Computed values

Compound	Symmetry	Case	Functional	Remark	Result	measured
galena (PbS)	-	-	PET-OMat-S (machine-learned potential)	-	mean atomic volume 27 Å3/atom	volume 26.15 Å³/atom (diffraction)
orthorhombic Ca₈Bi₃SbO₂	#38	-	SevenNet-0 (machine-learned potential)	-	bulk modulus 42 GPa	-
cubic Cs₃RbH₄	#221	-	SCAN	-	reciprocal of the direction-averaged inverse hole effective mass 0.664 m_0	-
monoclinic SnGeSe₂	#11	freestanding sheet, 1 layer	rev-vdW-DF2	-	electron affinity 4.1 eV	-
monoclinic Co₂Ni₂SiGe	#6	-	r2SCAN	-	electronic DOS in a window of about ±0.4 eV centered on the Fermi energy 0.533 states/eV per atom; spin polarisation of the electronic states near the Fermi level -30.23 %; highest spin magnetic moment among all atomic sites 1.274 Bohr magnetons	-
AlSb(110)	-	4.4 Å film	r²SCAN+rVV10	-	calculated min. direct gap 1.835 eV	bulk AlSb (F-43m): smallest direct gap 2.22 eV (300 K)
monoclinic CsRbBi₂F₈	#10	-	PBE+D4	-	calculated band-gap energy 4.7 eV	-
NbWS2Se2	P3m1	Fe substituting for W, 1 in 4	PBE+D3(BJ)	-	lattice parameter along the a axis 3.287 angstrom; c 12.19 angstrom; mean distance between the dopant and its 6 nearest neighbours 2.411 angstrom; ΔV_atom/V_atom -1.050 %	-
monoclinic In₇AlN₈	#8	point defect V(N)× (site 1 of 6), 32-atom cell, from the pure elements	r²SCAN+D3(BJ)	doubtful: it includes the strain energy of another functional's geometry	E_f 2.3 eV	-
orthorhombic Ta₂C(001)	#60	10.7 Å film	PBEsol	-	work function 3.6 eV	-
Mg2SnO4	Pbam	-	MACE-MPA-0 (machine-learned potential)	-	mean atomic volume 12 Å3/atom	-
trigonal MgZn₃O₄(112̄0)	#156	8.0 Å film	LDA	-	E_vac − E_VBM 6.1 eV	-
Hf3CN2	P2/m	O substituting for N (site 1 of 3), 12.5% O	r2SCAN	-	lattice parameter along the a axis 5.593 angstrom; b lattice parameter 3.222 angstrom; c 7.872 angstrom; mean distance between the dopant and its 6 nearest neighbours 2.349 angstrom; ΔV_atom/V_atom 0.179 %	-
eta2-AlCu	-	point defect Fe(Al) (next to 5 Al and 6 Cu), 1 in 15	PET-OMat-S (machine-learned potential)	-	substitutional energy 1.1 eV	-
HfZrCN	P3m1	Se substituting for N, 1 in 9	LDA	-	substitutional energy 4.0 eV	-
InGa3Al2Sb6	P3m1	neutral Al vacancy (site 1 of 2), 36-atom cell, from the pure elements	PET-OMat-S (machine-learned potential)	-	E_f 2.2 eV	-
orthorhombic HfTa₂C₃	#71	point defect Si(C) (site 1 of 2), under -1.5% of biaxial strain in the (001) plane ({110} on the underlying cubic axes), 1 in 15	PBEsol	-	electronic DOS in a window of about ±0.4 eV centered on the Fermi energy 0.273 states/eV per atom	-
orthorhombic Sr₂SbVO₆	#38	-	r2SCAN	-	electronic DOS in a window of about ±0.4 eV centered on the Fermi energy 0.170 states/eV per atom; spin polarisation of the electronic states near the Fermi level 75.19 %; highest spin magnetic moment among all atomic sites 0.526 Bohr magnetons	-
WSiC2	P63mc	(10-10) surface, 5.4 Å film	PBE	-	average distance from each atom to its closest neighbor 1.865 angstrom; film thickness t from the outermost nuclear positions 4.189 angstrom; minimum distance between any two atoms 1.796 angstrom	-
MgZn2Si3N6	Cm	-	PBE+D3(BJ)	-	calculated band-gap energy 1.0 eV	-
cubic Ag₄Br₃Cl	#221	point defect Hᵢ×, 32-atom cell, from the pure elements	PET-OMat-S+D3(BJ) (machine-learned potential)	-	E_f 1.3 eV	-
half-Heusler YAuPb(110)	-	11.9 Å film	PBEsol	-	electronic DOS in a window of about ±0.2 eV centered on the Fermi energy 0.458 states/eV per atom	-
tetragonal NiAl₄	#87	-	PBEsol	-	formation energy from the elements -0.2 eV/atom	-
monoclinic BaSeO₃	#11	-	PBEsol	-	minimum distance between any two atoms 1.719 angstrom	-